r2SCAN+rVV10 run on Gd2Os in Fm-3m finished: mean atomic volume = 25.7 Å3/atom
r2SCAN run on PoO2 in Fm-3m finished: bulk modulus B = 185 GPa
r2SCAN+rVV10 run on triclinic Rb2USi4O12 in P-1 finished: ΔEf = -3.03 eV per atom
r2SCAN+rVV10 run on monoclinic HgH10C6O2 in P2_1/c finished: net magnetization = 0.00 Bohr magnetons per atom
r2SCAN+U run on chrysoberyl-type beryllium chromite, (111) surface (remark: may be polar) finished: γ_surf = 2.09 J m⁻²
r2SCAN+U run on tetragonal PtCrSbO6 in P4_2nm finished: bulk modulus B = 236 GPa
r2SCAN+rVV10 run on triclinic AgZn2O(BO3) in P1 finished: shear modulus μ = 24 GPa, Young's modulus = 65 GPa
r2SCAN, against HSE06's band edges run on cubic LaY3O6 in Ia-3, F interstitial finished: acceptor level position above Ev = 0.92 eV, deepest defect transition level, from the nearer of the VBM and CBM = 0.92 eV
r2SCAN run on Th3Ni3As4 in I-43d, (110) surface, no spin (remark: may be polar) finished: γ_surf = 1.64 J m⁻²
r2SCAN run on cubic Fe6Sn23 in Fm-3m, (111) surface (remark: on (111), C next to Fe, O to Sn) finished: DFT-r2SCAN reaction barrier for CO2 dissociation from the adsorbed molecular precursor = 1.38 eV, r2SCAN CO2(g) dissociative chemisorption barrier = 1.296 eV, r²SCAN co-adsorption energy of adjacent CO2 fragments = -0.17 eV, r2SCAN TS energy for CO2 dissociation relative to the gas-phase molecule and clean surface = 1.30 eV
optB86b-vdW run on trigonal TiW2O8 in P-3m1 finished: calculated VBM–CBM gap = 2.46 eV
r2SCAN+rVV10 run on orthorhombic MgCd2Se2S in Imm2, (100) surface finished: γ_surf = 0.49 J m⁻²
r2SCAN run on rhombohedral Zr3C2 in R-3m, dilute Cu dopant finished: dilute heat of solution of Cu = 1.83 eV, enthalpy of solution of Cu at saturation = 2.12 eV, ΔV_rel(Cu) = 9.1 Å^3, change in heat of solution ΔH_sol on going from the elemental reference to saturation = 0.29 eV
r2SCAN+rVV10 run on monoclinic Ca2Si5N8 in Cc finished: mass per unit volume = 3.09 g/cc, energy above the lowest-energy combination of other phases = -32 meV atom⁻¹, cohesive energy = 5.92 eV per atom
r2SCAN run on triclinic Cu8Ga7SbO16 in P1 finished: mean atomic volume = 12.0 Å3/atom
the study of adsorption in HSE06 (starting from r2SCAN+rVV10's structures) run on triclinic Nb2Se9 in P-1, (10-1) surface finished: ΔE_ads(CO) at the HSE06 level = -0.09 eV
r2SCAN+rVV10, against HSE06's band edges run on Sb4Se3S3 in Pmc21, interstitial Cl finished: donor energy level below the bottom of the conduction band = 0.57 eV, acceptor level position above Ev = 0.92 eV, deepest defect transition level, from the nearer of the VBM and CBM = 0.57 eV
r2SCAN run on cubic Nb3Te in Pm-3n, (310) surface finished: workfunction = 3.83 eV
r2SCAN+rVV10 run on monoclinic AuTaO3 in C2/m finished: mass per unit volume = 9.75 g/cc, energy above the lowest-energy combination of other phases = 104 meV atom⁻¹, cohesive energy = 6.21 eV per atom
r2SCAN+rVV10 run on orthorhombic beryllium silicon nitride in Pna2_1 finished: mean atomic volume = 8.3 Å3/atom; vs experimental value: volume = 8.36 Å³/atom (diffraction)
r2SCAN, against HSE06's band edges run on orthorhombic Bi2TeO6 in Cmce, Zr substituting for Te finished: acceptor level position above Ev = 0.74 eV, deepest defect transition level, from the nearer of the VBM and CBM = 0.74 eV
r2SCAN+rVV10 run on tetragonal AgHg2InTe4 in I-42m, (001) surface finished: IP = 5.27 eV
r2SCAN+rVV10 run on tetragonal SrNi2As2 in I4/mmm, (103) surface, ISPIN = 1 finished: γ_surf = 0.80 J m⁻²
optB86b-vdW run on trigonal WSe11F72 in P-3 finished: ΔEf = -1.76 eV per atom
r2SCAN run on hexagonal YNiP in P6_3/mmc finished: mean atomic volume = 16.9 Å3/atom
r2SCAN run on rhombohedral InNbO3 in R-3 finished: net magnetization = 0.00 Bohr magnetons per atom
r2SCAN+rVV10 run on trigonal SrMg2As2 in P-3m1 finished: net magnetization = 0.00 Bohr magnetons per atom
r2SCAN+rVV10 run on cubic HfNiBi in F-43m finished: ΔEf = -0.25 eV per atom
r2SCAN run on orthorhombic TbFe6Ga6 in Immm finished: ΔEf = -0.28 eV per atom
DD-r2SCANH with spin-orbit coupling run on monoclinic Al2Ge2O7 in C2/c finished: DD-r²SCANH direct–fundamental gap difference Eg,dir − Eg = 0.00 eV
r2SCAN run on BiInTa2O8 in P2/c, (100) surface finished: IP = 4.55 eV
r2SCAN run on hexagonal CaPd5 in P6/mmm, (20-21) surface finished: workfunction = 4.24 eV